Calculated properties

CoFeCr$_4$S$_8$ (space group F$\bar{4}$3m) | PBEsol (remark: not the ground state; doubtful) | mean atomic volume: 16 Å³/atom
In$_3$GaP$_4$ (space group Cm), -1.5% biaxial strain in the (001) plane | PET-OMat-S (machine-learned potential) | mean atomic volume: 25 Å³/atom
Fe2PtNi (space group Pmmm) | SevenNet-l3i5 (machine-learned potential) (remark: doubtful: it relaxed to a cell whose proportions differ from the given one's by over 8%) | mean atomic volume: 13 Å³/atom
Ga$_5$AlN$_5$P (space group P3m1), at 8 GPa | PET-OMAD-S (machine-learned potential) | mean atomic volume: 12 Å³/atom
ZnCd$_3$Se$_4$ (space group P$\bar{4}$3m) | AM05 | mean atomic volume: 27 Å³/atom
Hf$_3$ZrO$_8$ (space group Pmm2), +1% uniaxial strain along [010] | PBE | mean atomic volume: 11 Å³/atom
4H-SiC (space group P6$_3$mc), at 5 GPa | PBE | mean atomic volume: 10 Å³/atom [lab value: SiC (R3m) at ambient pressure: volume 10.36 Å³/atom (diffraction)]
Mo3SnS5Se3 (space group P3m1), -3% uniaxial strain along [11-20] | PET-OMAD-S+D3(BJ) (machine-learned potential) | mean atomic volume: 18 Å³/atom
In$_6$GaAs$_7$ (space group R3m) | PBEsol+D3 | mean atomic volume: 27 Å³/atom
Rb$_2$PNO$_6$ (space group Pm) | SevenNet-0 (machine-learned potential) | mean atomic volume: 21 Å³/atom
Zn2SeO (space group P3m1) | r2SCAN | mean atomic volume: 17 Å³/atom
MgZn3O4 (space group P-43m), +3% uniaxial strain along [001] | rigid-ion Morse (force field) | mean atomic volume: 12 Å³/atom
W$_4$SeTe$_7$ (space group Pm) | r²SCAN+D3(BJ) | mean atomic volume: 25 Å³/atom
WMoO$_6$ (space group Cmm2), +1.5% uniaxial strain along [010] | PBE | mean atomic volume: 14 Å³/atom
PdFeCo3Ni3 (space group P4mm) | AM05 | mean atomic volume: 11 Å³/atom
kochkarite (PbBi$_4$Te$_7$) (space group P$\bar{3}$m1), -1.5% biaxial strain in the (0001) plane | GFN1-xTB (tight binding) | mean atomic volume: 30 Å³/atom